monoclinic Au7In2Ga2 intermetallic (space group C2/m, No. 12), under 5 GPa | r²SCAN | N(E) within ~0.4 eV of E_F: 0.244 states/eV per atom
cubic MgTaCu4 intermetallic (space group F-43m, No. 216) | MS0 | volume: 13 Å³/atom
orthorhombic lead platinum oxide (PbPtO3) (space group Cmcm, No. 63) | GLLB-SC | electron band mass: 1.21 m_e
triclinic PbHgZn2Te2Se2 (space group P1, No. 1) | DD-RSH-CAM | calculated E_g^dir: 2.117 eV
trigonal barium iridium rhodium oxide (BaIrRhO6) (space group P312, No. 149) | vdW-DF-C09 (remark: doubtful: it includes the strain energy of another functional's geometry) | E_f: -1.5 eV atom⁻¹
simple cubic Bi (space group Pm-3m) | r²SCAN | volume: 35 Å³/atom [measured: Bi (R-3m): volume 35.39 Å³/atom (diffraction)]
rhombohedral aluminum silicide (Al6Si5) (space group R-3c, No. 167) | r²SCAN | volume: 19 Å³/atom
trigonal TaNbSi3C5 (space group P3m1, No. 156) | PBEsol+DMFT | calculated band gap: 0.0 eV
Mg2PbCl6 (space group P-31m) | PBEsol | volume: 25 Å³/atom
orthorhombic cobalt palladium silicide (CoPdSi2) (space group Pmc21, No. 26) | LAK | N(E) within ~0.2 eV of E_F: 0.286 states/eV per atom
tetragonal Y2Co4Si3P (space group P4mm, No. 99), AFM, alternating (001) planes | HSE06 | net magnetic moment μ: 0.1 μB/atom
rhombohedral barium bismuth hafnium oxide (BaBi2HfO6) (space group R3, No. 146) | HSE06 | volume: 16 Å³/atom
monoclinic scandium selenide (ScSe2) (space group C2/m, No. 12) | r²SCAN | calculated band gap: 0.4 eV
tetragonal K5AgO2Se (space group P4/mmm, No. 123), using the K5AgO2Po cell parameters | HISS | Debye temperature from elastic constants: 218.7 K
tetragonal Zr3GeO8 (space group I-42m, No. 121) | MACE-MPA-0+D3(BJ) (machine-learned potential) | volume: 11 Å³/atom [measured: volume 10.91 Å³/atom (diffraction)]
orthorhombic IrPO2F6 (space group Cmmm, No. 65) | HSE06+D3 | volume: 14 Å³/atom
hexagonal scandium sulfide (Sc2S) (space group P63mc, No. 186), under 1 GPa | MS0 | volume: 21 Å³/atom
tetragonal gold gallium telluride (Au3GaTe4) (space group I-42m, No. 121) | HSE06 | N(E) within ~0.2 eV of E_F: 0.489 states/eV per atom
monoclinic Fe5Ga intermetallic (space group C2/m, No. 12), FM ordering | HSE06 | N(E) within ~0.2 eV of E_F: 0.350 states/eV per atom | spin polarisation near the Fermi level: -38.81 % | largest atomic spin magnetic moment: 3.001 Bohr magnetons
monoclinic Ag2Au6GeSb (space group C2, No. 5) | HSE06 | N(E) within ~0.2 eV of E_F: 0.216 states/eV per atom
tetragonal Co3Ni5 intermetallic (space group I-4m2, No. 119) | MACE-MPA-0 (machine-learned potential) | bulk modulus B: 221 GPa
monoclinic Ac4SiGeI4 (space group P2/m, No. 10), +1.2% (001) biaxial strain | rev-vdW-DF2 | calculated E_g^dir: 0.437 eV
tetragonal Ti2SiPTe2 (space group P-4m2, No. 115) | r2SCAN+D3(BJ) | bulk modulus B: 57 GPa
La6InGa2 (space group P-62m) | r2SCAN+SOC | N(E) within ~0.2 eV of E_F: 0.807 states/eV per atom